DFT results

r²SCAN gives the Bi₃ScTa₁₂O₃₆(2 0 1̄) surface (#6) a surface energy per unit area of 0.89 J/m2.
r²SCAN+D4 gives Bi₆MoO₉Cl₆ (#12) a ΔH_f of -1.56 eV atom⁻¹.
r²SCAN predicts that the cubic Laves phase YCo₂(3 1 1) surface (#227) has a surface energy per unit area of 1.48 J/m2.
HSE06 predicts that Mg2ZnBeTe4 (Pc) (carriers: holes) has a smallest principal hole effective mass (HSE06) of 0.54 m_e, a largest principal hole effective mass (HSE06) of 1.06 m_e, an assured hole DOS mass m_dh calculated with the HSE06 hybrid functional of 0.65 m_e, a valence-band N_v*K* at the HSE06 level of 0.9, an assured N_v*K* for holes (HSE06) of 0.9 and a minimum vertical separation between the two highest valence bands near the VBM (HSE06) of 0.03 eV.
r²SCAN+U gives TlNi15CrSi7O32 (Cm) (remark: the magnetic order is undecided) a net spin moment of 0.02 μB per atom.
r²SCAN gives CaSmNi₂Ga₂ (#99) (remark: 4f moments left out) a highest magnetic moment on any atom of 0.42 μB, a spontaneous magnetization of 0.00 T, a magnitude of the spin polarization at the Fermi level of 0.00 % and an energy change from FM to the most stable non-FM ordering of -7 meV per magnetic atom.
r²SCAN predicts that Ba4Tb8Rh12Ir11 (P2/m) has a V/N of 19.1 Å3/atom.
r²SCAN predicts that Sc₃Hf₆Ti₃AsTe₂₃ (#157) has a ρ of 6.19 g/cm^3, a formation energy ΔE_cp relative to the most competing phases of 92 meV atom⁻¹, an E_coh of 4.23 eV atom⁻¹ and a N(E_F) of 0.33 per eV per atom.
r²SCAN+rVV10 predicts that K4(HNO3)3(NO3)4 (R3) (no spin) has a V/N of 13.2 Å3/atom.
r²SCAN predicts that WTcIr2 (P4/mmm) (remark: the magnetic order is undecided) has a highest magnetic moment on any atom of 0.26 μB, a spontaneous magnetization of 0.05 T, a magnitude of the spin polarization at the Fermi level of 3 % and an energy change from FM to the most stable non-FM ordering of 0.0 meV per magnetic atom.
r²SCAN gives the C38-type MnAlGe(1 1 1) surface an E_vac − E_F of 4.45 eV.
r²SCAN predicts that BaMgTaN₃ (#63) has a ρ of 7.13 g/cm^3, a formation energy ΔE_cp relative to the most competing phases of 44 meV atom⁻¹ and an E_coh of 5.61 eV atom⁻¹.
r²SCAN gives ZnAlAsTe (Pmn21) a ρ of 4.80 g/cm^3, a formation energy ΔE_cp relative to the most competing phases of 47 meV atom⁻¹ and an E_coh of 3.10 eV atom⁻¹.
Measurements on K2O2 (Cmce) find a volume of 19.10 Å³/atom (diffraction). r²SCAN predicts that K₂O₂ (#189) has a V/N of 17.9 Å3/atom.
r²SCAN, against HSE06's band edges predicts that H in an interstitial position (Hᵢ) in Ag₂CuPO₄ (#1) has a defect donor level below the conduction band edge of 0.34 eV, a depth of the defect's deepest level from the nearer band edge of 0.34 eV, an acceptor ionization energy ΔE_A from the valence band edge of 1.55 eV and a H⁺ interstitial formation energy at the valence band edge of -0.05 eV.
HSE06 gives BaNb₈O₁₄ (#55) a calculated minimum direct band gap of 0.86 eV.
r²SCAN+U predicts that Y₁₁PdW₁₂O₄₈ (#6) has a V/N of 13.0 Å3/atom.
r²SCAN predicts that Zr3Ti2Si3 (Fmm2) has a ρ of 5.28 g/cm^3, a formation energy ΔE_cp relative to the most competing phases of 97 meV atom⁻¹, an E_coh of 5.85 eV atom⁻¹ and a N(E_F) of 0.89 per eV per atom.
r²SCAN gives the NiAl₇(3 3 1) surface (#225) (spin-restricted) a surface energy per unit area of 1.05 J/m2.
r²SCAN predicts that Ca₆Pd₁₆Al₇ (#225) has a compression modulus of 109 GPa.
HSE06+D3 gives C₃AsN₃F₈ (#15) a ΔH_f of -1.29 eV atom⁻¹.
HSE06 predicts that LaZn3AlTi3O12 (R-3) has a calculated minimum direct band gap of 3.77 eV.
r²SCAN gives the (100) surface of NbRh (P4/mmm) a surface energy per unit area of 2.60 J/m2.
HSE06 gives Ga₂ZrTe₄ (#160) a calculated band-gap energy of 0.00 eV.
HSE06 gives Sn2Ta2O7 (P1) a calculated band-gap energy of 1.84 eV.
r²SCAN gives the HfTiSiN₄(1 1 0) surface (#91) a surface energy per unit area of 1.58 J/m2.
r²SCAN predicts that La17ScZn17GeSi18 (Pm) has a V/N of 22.3 Å3/atom.
r²SCAN+U gives ErY₁₆Ni₁₅O₅₅F (#160) a V/N of 10.9 Å3/atom.
RPBE gives the Mg₂₉Hf₆BiN₄(0001) surface (#156) a RPBE E_ad(OH) of -1.09 eV.
r²SCANh gives Rb₄TiO₄ (#2) a ΔH_f of -2.22 eV atom⁻¹.
As measured, PbI2 (CdI2 type, P-3m1) has a shear modulus of 6.59 GPa (298 K, Hill average from single-crystal constants, Brillouin scattering). r²SCAN+rVV10 gives PbI₂ (#227) a shear modulus of 6 GPa and a Young's modulus (Y) of 15 GPa.
r²SCAN+rVV10 gives Ca4Bi2Al8Te13 (I-4) a ρ of 4.45 g/cm^3, a formation energy ΔE_cp relative to the most competing phases of 109 meV atom⁻¹ and an E_coh of 3.59 eV atom⁻¹.